ordered In₁.₅Al₀.₅O₃ (space group R3), sheared by +1.8% between the [11̄00] and [0001] axes; PBE0@PBE; theoretical E_gap 3.77 eV
IrWO5 (space group Amm2), -2% uniaxial strain along [010]; DFT (r2SCAN); unit cell dimension a 3.762 Å; b-axis lattice constant 3.842 Å; length of lattice vector c 12.43 Å; ρ 8.433 g/cc; mean nearest-neighbour distance 1.877 Å; minimum first-shell coordination distance d_min of O 1.779 Å
Co2PtNi2 (space group R3m); PET-OMat-S (machine-learned potential); formation energy from the elements 0.04 eV atom⁻¹
Al6As2PSb3 (space group P31m); SevenNet-l3i5 (machine-learned potential); lowest zone-center optical phonon frequency (negative if imaginary) 70.25 cm⁻¹
La2Co2I (space group P-6m2); DFT (PBE); DOS within ~0.2 eV of EF 0.889 states/eV per atom
fcc aluminium; PET-OMAD-S (machine-learned potential); volume 16.2 Å³ per atom [measured: volume = 16.60 Å³/atom (diffraction)]
lonsdaleite (C) (space group P63/mmc); DFT (PBE) (remark: without LO-TO splitting); highest optical phonon frequency at Γ 1295 cm⁻¹ [measured: C (diamond, Fd-3m): highest zone-centre phonon = 1332 cm⁻¹ (single crystal, Raman)]
Cr₂YLaO₆ (space group R3); revPBE (remark: doubtful: it includes the strain energy of another functional's geometry); formation energy from the elements -2.59 eV atom⁻¹
Al₂PtRh (space group P4/mmm); DFT (r2SCAN); volume 13.8 Å³ per atom
NiPd₂PtSi₄ (space group Pm); r2SCAN+rVV10 (remark: doubtful: it includes the strain energy of another functional's geometry); formation energy from the elements -0.54 eV atom⁻¹
CrO3 (space group Ama2), -2.4% biaxial strain in the (001) plane; hybrid DFT (HSE06); theoretical E_gap 3.30 eV [measured: unstrained CrO3 (Ama2): optical gap = 2.0 eV (crystalline)]
FeMnTe₂, sheet, uniaxial strain εyy = -1%, y in-plane and ⊥ shortest lattice vector; DFT (PBEsol); DOS within ~0.2 eV of EF 0.613 states/eV per atom; degree of spin polarisation around EF 51.25 %; maximum spin magnetic moment on a single atom 2.082 μ_B; E_strained − E_unstrained 0.085 meV atom⁻¹; uniaxial stress (tension positive) -0.050 N/m
MoNbB₄ (space group Pmmm); MACE-MPA-0 (machine-learned potential); bulk elastic modulus 268 GPa
MoHfC (space group P3m1); PET-OMat-S (machine-learned potential) (remark: without LO-TO splitting); highest optical phonon frequency at Γ 615 cm⁻¹
rutile TiO2 (space group P42/mnm), +4.5% shear strain between [001] and [100]; DFT (PBEsol); mean nearest-neighbour distance 1.930 Å; minimum first-shell coordination distance d_min of Ti 1.930 Å; maximum first-shell bond length around titanium 1.978 Å
NbTiCN (space group P6̄m2); PET-MAD-S 1.6 (machine-learned potential); Hill shear modulus 92.39 GPa; VRH Young's modulus 239.9 GPa; Poisson's ratio νH in the Hill approximation 0.298; aggregate compressional wave velocity VP 7.552 km s⁻¹; isotropic aggregate VS 4.049 km s⁻¹; θD from elastic constants 583.4 K [measured: NbTiCN (alloy, Fm-3m): Young's modulus = 460 GPa (sound velocity), Poisson's ratio = 0.22 (sound velocity)]
Sb₂Se₂Te (space group R3̄m), biaxial ε∥ = +3%, (0001) plane; MACE-MPA-0+D3(BJ) (machine-learned potential) (remark: without LO-TO splitting); highest optical phonon frequency at Γ 189 cm⁻¹
hexagonal diamond elemental tin; DFT-LDA; bulk elastic modulus 46 GPa [measured: Sn (I41/amd): bulk modulus = 58 GPa (polycrystal, 293 K)]
Gd2SnS5 (space group Pbam); PBE+U; total magnetic moment per atom 0.00 μB per atom
SnKCsN₂ (space group P4̄m2); PET-OMat-S (machine-learned potential); formation energy from the elements 0.71 eV atom⁻¹
NbV₂TiO₈ (space group Cmm2); DFT (PBEsol); formation energy from the elements -2.71 eV atom⁻¹
AuAg2Bi2 (space group Cmce), -2.4% biaxial strain in the (100) plane; DFT (r2SCAN); volume 23.0 Å³ per atom
HfVO4 (space group Pmc21); DFT (PBE); DOS within ~0.4 eV of EF 0.190 states/eV per atom; degree of spin polarisation around EF 82.95 %; maximum spin magnetic moment on a single atom 1.131 μ_B
Si3Sn (space group P-4m2), -1.6% biaxial strain in the (001) plane; GFN1-xTB (tight binding); lowest zone-center optical phonon frequency (negative if imaginary) 70.18 cm⁻¹